* SrCdO2 (space group No. 152): GGA-PBEsol electron effective mass 0.36 m₀
* K2LuTlI6 (space group No. 146): GGA-PBEsol lowest q = 0 optical phonon frequency ν_opt (minus sign if imaginary) 27.74 cm⁻¹, direction-averaged optical dielectric constant 3.980, orientationally averaged refractive index in the long-wavelength limit 1.995, extraordinary minus ordinary refractive index 0.002
* Ti3MgN2 (space group No. 194): PET-MAD-S 1.6 (machine-learned potential) G_VRH 85.29 GPa, modulus of elasticity (Hill average) 213.5 GPa, elastic stiffness coefficient c11 276.4 GPa, elastic stiffness coefficient c12 68.20 GPa, elastic stiffness coefficient c13 83.35 GPa, elastic stiffness coefficient c33 268.4 GPa
* Mn3PtAs (space group No. 115): GGA-PBEsol density of states within about 0.4 eV of the Fermi energy 0.765 states/eV per atom, highest spin magnetic moment among all atomic sites 3.281 Bohr magnetons
* Ba2Sr3Pd (space group No. 71), biaxial ε∥ = -1.6%, (001) plane: r²SCAN+SOC density of states within about 0.2 eV of the Fermi energy 0.868 states/eV per atom, total energy per atom referenced to zero strain 2.511 meV atom⁻¹, direction-averaged in-plane stress σip (positive for tension) -0.516 GPa
* MnBi2O6 (space group P-31m): rMS-RPBEl (remark: not the ground state) theoretical energy gap 0.00 eV
* NaGaAs (space group No. 12), biaxial ε∥ = -3%, (001) plane: BEEF-vdW (remark: without LO-TO splitting) maximum zone-center phonon frequency (no LO-TO splitting) 264 cm⁻¹
* Hf2PtSe3STe2 (space group No. 8): HSE03 theoretical energy gap 0.55 eV
* LaPdCu2 (space group No. 160): optB88-vdW theoretical energy gap 0.00 eV
* WCo (space group Pmma): GGA-PBEsol lowest q = 0 optical phonon frequency ν_opt (minus sign if imaginary) 70.63 cm⁻¹
* CsPdBr3 (space group No. 12): PET-OMat-S (machine-learned potential) (remark: without LO-TO splitting) maximum zone-center phonon frequency (no LO-TO splitting) 249 cm⁻¹
* Be2Zn4S2Te3Se (space group No. 5): r²SCAN+D3(BJ) direction-averaged optical dielectric constant 6.686, orientationally averaged refractive index in the long-wavelength limit 2.586
* GaAlN2 (space group No. 123), biaxial ε∥ = -1%, (100) plane: r²SCAN mean atomic volume 8.7 Å^3/atom
* Ta2AgPdAl2 (space group No. 12): HSE lowest q = 0 optical phonon frequency ν_opt (minus sign if imaginary) 21.98 cm⁻¹
* CaGa2Se2Te2 (space group No. 66): GGA-PBEsol bulk modulus B 34 GPa
* HfSn3O8 (space group No. 47): PBE0 theoretical energy gap 4.15 eV
* InGa3As4 (space group No. 6): r²SCAN heat of formation -0.41 eV atom⁻¹
* RuIrGeSi (space group No. 99): HSE theoretical energy gap 0.00 eV
* CdZn2In2O6 (space group R3m), +3% biaxial strain in the (11-20) plane, other dimensions held: HSE lowest q = 0 optical phonon frequency ν_opt (minus sign if imaginary) 48.85 cm⁻¹
* Na4GaCl5 (space group No. 12): GGA-PBEsol ε(0) 10.2
* LaYPd2 (space group P4/mmm), on the lattice of LaYAg2: HSE density of states within about 0.2 eV of the Fermi energy 0.667 states/eV per atom, mean Fermi speed 5.620 10⁵ m/s
* CsRbCaCl4 (space group No. 107), biaxial ε∥ = -2.4%, (001) plane: DFT-LDA theoretical smallest direct gap 5.162 eV
* burnt lime (space group No. 194): GGA-PBEsol (remark: without LO-TO splitting) maximum zone-center phonon frequency (no LO-TO splitting) 381 cm⁻¹; vs measured: CaO (Fm-3m): highest zone-centre phonon 295 cm⁻¹ (infrared dielectric response)
* KRbH2F4 (space group No. 97), under 2 GPa pressure: r²SCAN (V − V0)/V0 -5.681 %
* MoPt2Au2 (space group No. 164): GGA-PBEsol (remark: without LO-TO splitting) maximum zone-center phonon frequency (no LO-TO splitting) 232 cm⁻¹
* Mg2Be3S4Se (space group No. 44): MS1 directionally averaged hole effective mass (harmonic mean) 0.790 m₀
* LaPd4Au (space group No. 65): PET-OMat-S (machine-learned potential) mean atomic volume 19.3 Å^3/atom
* MgAgAl4 (space group No. 12), biaxial ε∥ = +1.6%, (001) plane: HSE mean atomic volume 17.8 Å^3/atom
* Ca2Bi2O7 (space group No. 12), keeping the Ca2V2O7 lattice: r²SCAN theoretical energy gap 1.24 eV
* Nb2W4Mo3 (space group P-3m1): DFT-LDA density of states within about 0.2 eV of the Fermi energy 0.507 states/eV per atom
* In3GaSeS3 (space group No. 6): WC theoretical energy gap 1.58 eV
* Ba2GeSe4 (space group No. 11): GGA-PBEsol (remark: doubtful) direction-averaged optical dielectric constant 6.502, orientationally averaged refractive index in the long-wavelength limit 2.550